DFT (PBE) gives a P atom occupying an O lattice site (3-fold site) in PbAg4SrO4 in C2 (site fraction 1/12) a unit cell dimension a of 9.096 Å, a lattice parameter b of 9.333 Å, a unit-cell edge length c of 6.428 Å, a mean dopant–neighbour distance over the 2 closest atoms of 2.319 Å and a volume change per atom of 4.769 %. DFT (r2SCAN) gives Pb substituting for Li in Li2CuP in P63/mmc (1 in 16) a unit cell dimension a of 4.020 Å, a unit-cell edge length c of 8.066 Å, a mean dopant–neighbour distance over the 11 closest atoms of 2.890 Å and a volume change per atom of 5.614 %. PBE+D3(BJ) gives Pb2CSe2 in I-4m2 a unit cell dimension a of 3.915 Å and a unit-cell edge length c of 16.75 Å. DFT (r2SCAN) predicts that YLaGeO5 in Pc has a unit cell dimension a of 9.385 Å, a lattice parameter b of 7.227 Å and a unit-cell edge length c of 6.952 Å. DFT (PBE) predicts that MgGeO3 in P1 has a unit cell dimension a of 3.007 Å, a lattice parameter b of 6.084 Å and a unit-cell edge length c of 6.519 Å. DFT-LDA predicts that ordered Ge0.3Si0.7 in Cm has a unit cell dimension a of 6.698 Å, a lattice parameter b of 3.867 Å and a unit-cell edge length c of 15.94 Å. DFT (PBE) gives elemental mercury in P6/mmm a unit cell dimension a of 5.617 Å, a unit-cell edge length c of 3.311 Å, a mass per unit volume of 11.04 g/cm3, a mean distance to the closest neighbouring atom of 3.266 Å and a minimum distance between any two atoms of 3.243 Å. When Hg (solid, R-3m) is measured, the density is 14.193 g/cm³ (234.35 K). DFT-LDA predicts that ordered Si0.25Ge0.75SSe in P1 has a unit cell dimension a of 6.041 Å, a lattice parameter b of 6.062 Å and a unit-cell edge length c of 7.807 Å. DFT (r2SCAN) gives a Zn atom occupying an Al lattice site in L21 AlRu2Nb (site fraction 1/8) a unit cell dimension a of 6.155 Å, a mean dopant–neighbour distance over the 8 closest atoms of 2.687 Å and a volume change per atom of -0.024 %. DFT (PBE) gives a Ge atom occupying an As lattice site in B2SbAs in P-4m2 (with 10% germanium) a unit cell dimension a of 3.569 Å, a unit-cell edge length c of 5.064 Å, a mean dopant–neighbour distance over the 4 closest atoms of 2.138 Å and a volume change per atom of -0.042 %. DFT (PBE) predicts that a Hg atom occupying an Al lattice site (site 2 of 2) in ordered In0.125Ga0.25Al0.625N in P-42m (site fraction 1/10) has a unit cell dimension a of 4.551 Å, a unit-cell edge length c of 9.180 Å, a mean dopant–neighbour distance over the 4 closest atoms of 2.219 Å and a volume change per atom of 3.240 %. DFT (PBE) predicts that Co3RuSi4 in R3 has a unit cell dimension a of 6.384 Å and a unit-cell edge length c of 7.873 Å. DFT (PBEsol) gives TlMo6Se8 in R-3 a unit cell dimension a of 9.475 Å and a unit-cell edge length c of 12.11 Å. DFT (PBEsol) gives CuNi2Co in Pmm2 a unit cell dimension a of 2.451 Å, a lattice parameter b of 3.526 Å, a unit-cell edge length c of 4.912 Å, a mass per unit volume of 9.382 g/cm3, a mean distance to the closest neighbouring atom of 2.426 Å and a minimum distance between any two atoms of 2.410 Å. DFT (PBEsol) predicts that Si2GeSn in R3m has a unit cell dimension a of 4.065 Å, a unit-cell edge length c of 20.12 Å, a mass per unit volume of 4.282 g/cm3, a mean distance to the closest neighbouring atom of 2.450 Å and a smallest separation between two non-hydrogen atoms of 2.397 Å. DFT (PBE) predicts that an O atom occupying a N lattice site (next to 4 Hf, 1 Ti and 1 Zr) in TiZrHfN3 in I4mm (with 6.67% oxygen) has a unit cell dimension a of 3.171 Å, a unit-cell edge length c of 13.49 Å, a mean dopant–neighbour distance over the 6 closest atoms of 2.335 Å and a volume change per atom of 0.209 %. DFT (PBEsol) gives CoFe3 in Immm a unit cell dimension a of 2.801 Å, a lattice parameter b of 3.959 Å, a unit-cell edge length c of 7.944 Å, a mass per unit volume of 8.537 g/cm3, a mean distance to the closest neighbouring atom of 2.423 Å and a minimum distance between any two atoms of 2.422 Å. DFT (r2SCAN) predicts that a Bi atom occupying a Sn lattice site in vacancy-ordered double perovskite rubidium hexachlorostannate (site fraction 1/4) has a unit cell dimension a of 10.23 Å, a mean dopant–neighbour distance over the 6 closest atoms of 2.599 Å and a volume change per atom of 1.471 %. PBE+D3(BJ) gives Pt3Se4S2 in R3 a unit cell dimension a of 6.422 Å, a unit-cell edge length c of 14.28 Å, a mass per unit volume of 9.428 g/cm3, a mean distance to the closest neighbouring atom of 2.465 Å and a mean spacing of neighbouring layers of 4.760 Å. DFT (r2SCAN) predicts that a N atom occupying an O lattice site (site 6 of 6) in β′-molybdenum(VI) oxide (site fraction 1/24) (remark: doubtful: the cells may differ in a second way, such as a distortion that only some of them made, so their differences needn't come from the stated change) has a unit cell dimension a of 7.451 Å, a lattice parameter b of 7.482 Å, a unit-cell edge length c of 10.85 Å, an average distance from the dopant atom to the nearest neighboring atom of 1.842 Å and a volume change per atom of -0.024 %. DFT (PBEsol) predicts that Ga5As4Sb in Cm has a unit cell dimension a of 13.47 Å, a lattice parameter b of 4.073 Å, a unit-cell edge length c of 9.954 Å, a mass per unit volume of 5.383 g/cm3, a mean distance to the closest neighbouring atom of 2.466 Å and a β angle of the conventional unit cell of 119.6 degrees. DFT (r2SCAN) gives AlNbTiC in P-6m2 a unit cell dimension a of 3.068 Å and a unit-cell edge length c of 13.89 Å. DFT (r2SCAN) predicts that an In atom occupying an Al lattice site in ordered Ga0.5Al0.5P0.5As0.5 in Pmm2 (site fraction 1/8) has a unit cell dimension a of 3.951 Å, a lattice parameter b of 3.954 Å, a unit-cell edge length c of 5.592 Å, a mean dopant–neighbour distance over the 4 closest atoms of 2.557 Å and a volume change per atom of 1.340 %. DFT (PBEsol) predicts that LiCs2SbCl6 in P4/mmm has a unit cell dimension a of 7.366 Å and a unit-cell edge length c of 5.259 Å. PBE+D3(BJ) predicts that BiCdO2Cl in P21/m has a unit cell dimension a of 6.091 Å, a lattice parameter b of 4.195 Å, a unit-cell edge length c of 7.597 Å, a mass per unit volume of 6.774 g/cm3, a mean distance to the closest neighbouring atom of 2.259 Å and a β angle of the conventional unit cell of 100.8 degrees. In the lab, it shows a = 7.588, b = 4.14, c = 6.059 Å (293 K, powder X-ray diffraction, on the paper's own axes). DFT (PBEsol) predicts that a La atom occupying a Ba lattice site in rhombohedral BTO in R3m (with 14.3% lanthanum) has a unit cell dimension a of 5.617 Å, a unit-cell edge length c of 6.881 Å, a mean dopant–neighbour distance over the 12 closest atoms of 2.732 Å and a volume change per atom of -2.497 %. DFT (PBEsol) gives a Ni atom occupying a Ru lattice site in B2 ruthenium aluminide (site fraction 1/16) a unit cell dimension a of 2.969 Å, a mean dopant–neighbour distance over the 8 closest atoms of 2.573 Å and a volume change per atom of -0.602 %. DFT (PBE) predicts that PtRu11 in Pmm2 has a unit cell dimension a of 2.727 Å, a lattice parameter b of 12.95 Å and a unit-cell edge length c of 4.727 Å. DFT (PBE) gives a N atom occupying a S lattice site in CuLi5O2S in P4/mmm (site fraction 1/4) a unit cell dimension a of 3.806 Å, a unit-cell edge length c of 7.631 Å, a mean dopant–neighbour distance over the 12 closest atoms of 2.504 Å and a volume change per atom of -3.073 %. DFT (PBE) gives P substituting for Si (site 7 of 7) in GeSi7C8 in P3m1 (14.3% P) a unit cell dimension a of 3.126 Å, a unit-cell edge length c of 20.22 Å, a mean dopant–neighbour distance over the 4 closest atoms of 1.863 Å and a volume change per atom of -0.611 %. DFT-LDA gives an Al atom occupying a Si lattice site in ordered Sn0.1Si0.4Ge0.5 in I-4 (site fraction 1/12) a unit cell dimension a of 8.906 Å, a unit-cell edge length c of 5.603 Å, a mean dopant–neighbour distance over the 4 closest atoms of 2.444 Å and a volume change per atom of 0.738 %. DFT (PBEsol) predicts that Al6Ag in C2/m has a unit cell dimension a of 8.763 Å, a lattice parameter b of 4.054 Å and a unit-cell edge length c of 6.499 Å.